GW (G0W0 from PBE) gives Sr$_2$CaMoO$_6$ (Fm-3m) (at 3 gigapascals) a theoretical bandgap of 3.49 eV. As measured, Sr2CaMoO6 (P21/c) at ambient pressure has a band gap of 2.7 eV (powder, diffuse reflectance).
SevenNet-l3i5 (machine-learned potential) gives NbMnCoTl (F-43m) (remark: not the ground state) an elastic modulus C$_{11}$ of 172.2 GPa, an elastic modulus C$_{12}$ of 148.2 GPa and an elastic modulus C$_{44}$ of -85.85 GPa.